First-principles data

BaSc2OF6 in Cmmm / DFT (r2SCAN) / ΔEf: -4.12 eV/atom
InSiI5 in P21/m / r2SCAN+rVV10 / volume per atom: 42.5 Å^3/atom
Li8La2Mg9 in R-3m / DFT (r2SCAN) / ΔEf: -0.03 eV/atom
NO3Cl in Pc / rev-vdW-DF2 / density ρ: 1.82 g/cm3 / energy relative to the most stable decomposition products: 45 meV/atom
GdCrIr4 in Cmmm / DFT (r2SCAN) / density ρ: 15.90 g/cm3 / energy relative to the most stable decomposition products: 204 meV/atom / atomisation energy per atom: 6.33 eV/atom / DOS at EF: 0.78 per eV per atom
LaBi in P4/mmm, no spin / DFT (r2SCAN) / density ρ: 8.92 g/cm3 / atomisation energy per atom: 4.14 eV/atom / DOS at EF: 0.298 per eV per atom
SmNi4Cd in F-43m / DFT-PBEsol / ΔEf: -0.33 eV/atom
Ca2Co2GaC in Immm / DFT (r2SCAN) / magnetization M: 0.00 μB/atom
Tl3AlF6 in I4/mmm / DFT (r2SCAN) / electronic contribution to the dielectric constant from r2SCAN: 3.14
BaPdTe in F-43m / DFT-PBE / magnetization M: 0.00 μB/atom
LaAuO3 in Pbcm / DFT (r2SCAN) / ΔEf: -2.09 eV/atom
beta-ThAs2 / DFT (r2SCAN) / density ρ: 8.73 g/cm3 / energy relative to the most stable decomposition products: 15 meV/atom / atomisation energy per atom: 5.10 eV/atom / DOS at EF: 0.30 per eV per atom
Ag2TeS3 in P-1 / r2SCAN+rVV10 / volume per atom: 21.5 Å^3/atom; vs experiment: Ag2TeS3 (Cc): volume 22.90 Å³/atom (diffraction)
ZrPdAuZn in F-43m / DFT-PBE / density ρ: 10.95 g/cm3 / energy relative to the most stable decomposition products: 27 meV/atom / atomisation energy per atom: 4.07 eV/atom / DOS at EF: 0.64 per eV per atom
KNaO in P-43m / hybrid DFT (HSE06) / volume per atom: 17.8 Å^3/atom
LiCoNi2N in P4/mmm / DFT (r2SCAN) / ΔEf: -0.11 eV/atom
Fe4Mo3O13 in P1 / r2SCAN+U / highest magnetic moment on any atom: 3.32 μB / saturation magnetization: 0.19 T / magnetic energy difference ΔE = E_other − EFM (lowest-energy other order): -10 meV per magnetic atom
Na3AlTi2O6 in C2/m, no spin / DFT (r2SCAN) / calculated energy band gap: 0.00 eV
SrCaSi in Pnma, temperature: 300, doping: 20 / scattering in proportion to the density of states in r2SCAN with spin-orbit coupling / S (n-type, 10²⁰ cm⁻³, 300 K, τ ∝ 1/DOS): -20 μV/K / Seebeck coefficient at 300 K and a hole concentration of 10²⁰ cm⁻³ (scattering rate proportional to the DOS): 136 μV/K
K2Ca3Ge8 in Pm / hybrid DFT (HSE06) / calculated energy band gap: 0.66 eV
OsSeI in P21/c / optB86b-vdW / density ρ: 9.67 g/cm3 / energy relative to the most stable decomposition products: 352 meV/atom
TiInB in R-3m / DFT (r2SCAN) / volume per atom: 14.6 Å^3/atom
SrAs2S4 in P1 / hybrid DFT (HSE06) / calculated energy band gap: 2.59 eV
Ba2Zn3As2O2 in I4/mmm / DFT (r2SCAN) / density ρ: 6.26 g/cm3 / energy relative to the most stable decomposition products: 6 meV/atom / atomisation energy per atom: 3.68 eV/atom